Mg3Cd4S6Se (No. 160) by PBEsol → mean atomic volume 24.3 A^3/atom
Ba3Au2Zn2P4 (P-3m1), at 6 GPa by PBEsol → mean atomic volume 22.0 A^3/atom
Cd2Au2La (No. 139) by GAM → mean atomic volume 26.1 A^3/atom
Co3Pt2 (No. 164) by BLYP → mean atomic volume 15.7 A^3/atom
In3VTi4 (No. 139), +2% uniaxial strain along [100] by PBEsol → mean atomic volume 17.5 A^3/atom
Cd4Sr3Si2 (No. 12) by r2SCAN → mean atomic volume 27.6 A^3/atom
RuIrO4 (Cmmm) by rSCAN → mean atomic volume 10.6 A^3/atom
BaAl2O4 (P6322) by rigid-ion Morse (force field) → mean atomic volume 14.8 A^3/atom [measured: volume = 14.88 Å³/atom (diffraction)]
PbCuAu2Se4 (No. 121) by PET-OMat-S (machine-learned potential) → mean atomic volume 26.7 A^3/atom
SnAuPd2 (No. 123) by WC → mean atomic volume 16.6 A^3/atom
FeRuSrO6 (No. 149) by PBEsol (remark: doubtful) → mean atomic volume 12.8 A^3/atom
HgSnSTe (P4/mmm) by PBEsol → mean atomic volume 25.8 A^3/atom
GaRuU (No. 189), +0.75% uniaxial strain along [0001] by PET-OMat-S (machine-learned potential) → mean atomic volume 18.2 A^3/atom
InMg3Te4 (No. 65) by PET-OMat-S (machine-learned potential) → mean atomic volume 27.9 A^3/atom
CaScSeS (R3m) by PBEsol → mean atomic volume 20.6 A^3/atom
brookite TiO2 (No. 61), +1.5% uniaxial strain along [100] by r2SCAN → mean atomic volume 10.8 A^3/atom [measured: unstrained TiO2 (Pbca): volume = 10.72 Å³/atom (diffraction)]
Ni3In4Sn (P4mm) by optB88-vdW → mean atomic volume 19.0 A^3/atom
AgZn2GaO4 (I-42m), at 16 GPa by HSE06 → mean atomic volume 11.3 A^3/atom
Au3Cu3Pd2 (No. 10) by PBEsol → mean atomic volume 14.5 A^3/atom
V2ErCs3O8 (No. 164) by r2SCAN → mean atomic volume 19.1 A^3/atom
Sr2Sc2O5 (P4/mmm), -3% uniaxial strain along [100] by HSE06 → mean atomic volume 14.5 A^3/atom
CdHgMgS3 (No. 156) by LDA → mean atomic volume 23.7 A^3/atom
Hg5MgS6 (No. 155) by PBEsol → mean atomic volume 24.6 A^3/atom
Fe2CoNb3 (No. 123) by PBEsol → mean atomic volume 14.0 A^3/atom